compound	symmetry	case	functional	remark	maximum zone-center phonon frequency (no LO-TO splitting) [cm⁻¹]	expt.
Ru₃NiGeSi₃	Pm, no. 6	-	SevenNet-l3i5 (machine-learned potential)	without LO-TO splitting	402	-
chalcopyrite AgInSe₂	I4̄2d, no. 122	(001)-plane biaxial strain: +2%, cell clamped out of plane	DFT-PBEsol	without LO-TO splitting	191	unstrained AgInSe2 (I-42d): highest zone-centre phonon = 219 cm⁻¹ (single crystal, polarised far-infrared reflectivity at room temperature)
Fe₆PtCo	P4/mmm, no. 123	-	PET-OMat-S (machine-learned potential)	without LO-TO splitting	278	-
B2 NiMn	-	(001) in-plane biaxial strain of +2%	PET-OMat-S (machine-learned potential)	without LO-TO splitting	238	-
Zn4GeSiO8	I-4	-	MACE-MPA-0+D3(BJ) (machine-learned potential)	without LO-TO splitting	856	-
GaAl₅N₆	R3, no. 146	-	SevenNet-l3i5+D3(BJ) (machine-learned potential)	without LO-TO splitting	733	-
KCdSb	P4/nmm, no. 129	(001) in-plane biaxial strain of -3%	PET-MAD-S 1.6 (machine-learned potential)	without LO-TO splitting	149	-
GaAl₂Sb₃	P3m1, no. 156	-	MACE-MPA-0 (machine-learned potential)	without LO-TO splitting	285	-
hexagonal WN	P6̄m2, no. 187	(112̄0) in-plane biaxial strain of -1.5%	CHGNet 0.3.0 (machine-learned potential)	without LO-TO splitting	320	-
ZrPtS₂Se₂	-	2D sheet	PET-OMat-S (machine-learned potential)	without LO-TO splitting	358	-
Ti3MoN4	Cmmm	-	DFT-PBEsol	without LO-TO splitting	618	-
Pb₂SeTe	R3̄m, no. 166	-	DFT-PBE	without LO-TO splitting	118	-
In₂O	Pn3̄m, no. 224	-	DFT-PBEsol	without LO-TO splitting	316	-
CsCl-type ScAg	-	-	DFT-r2SCAN	without LO-TO splitting	164	-
TiRuIrAl	P4mm, no. 99	uniaxially strained by -1.5% along [001]	DFT-PBEsol	without LO-TO splitting	427	-
LiPdAl2	Fm-3m	-	DFT-r2SCAN	without LO-TO splitting	442	-
W₂MoSi₆	C222, no. 21	(001) in-plane biaxial strain of +2%	DFT-PBEsol	without LO-TO splitting	423	-
BaPbSn2O6	P4/mmm	-	MACE-MPA-0 (machine-learned potential)	without LO-TO splitting	664	-
Sc2YGaN4	Pmmm	on the lattice of Sc2InGaN4	DFT-r2SCAN	without LO-TO splitting	640	-
cubic HgF₂	-	at a pressure of 2.5 GPa	DFT-PBEsol	without LO-TO splitting	249	-
CuAlI₄	-	2D sheet, biaxial in-plane strain ε = +0.5%	DFT-PBE	without LO-TO splitting	287	-
GeSi2	C2/m	+2.4% uniaxial strain along [100]	DFT-PBEsol	without LO-TO splitting	484	-
InLiO	P4/mmm, no. 123	(001)-plane biaxial strain: +1.5%, cell clamped out of plane	DFT (LDA)	without LO-TO splitting	381	-
Ge2Si	Fm-3m	-	DFT-PBE	without LO-TO splitting	215	-
SnSe₂	-	2D sheet, biaxial in-plane strain ε = -1.5%	MACE-MPA-0 (machine-learned potential)	without LO-TO splitting	228	-
PbFeO2	P4/mmm	-	DFT-PBEsol	without LO-TO splitting	286	-
In₂AlP₂Sb	I4̄m2, no. 119	lattice parameters set to In₂AlAs₂Sb values	PET-MAD-S 1.6 (machine-learned potential)	without LO-TO splitting	361	-
Al3As2Sb	Imm2	-	PET-OMat-S (machine-learned potential)	without LO-TO splitting	343	-
LiCuBi	F4̄3m, no. 216	-	DFT-PBEsol	without LO-TO splitting	314	-
SiGe	P3m1	-1% uniaxial strain along [0001]	DFT-PBEsol	without LO-TO splitting	479	Si0.5Ge0.5 (diamond-type random alloy, Fd-3m): highest zone-centre phonon = 490 cm⁻¹ (film, 300 K, Raman scattering)
Cu₂H₂OS	Pm, no. 6	(001) in-plane biaxial strain of +0.8%	DFT-PBE	without LO-TO splitting	3608	-
Ca₃PSb	Pmm2, no. 25	(010) in-plane biaxial strain of -2.25%	PET-MAD-S 1.6 (machine-learned potential)	without LO-TO splitting	283	-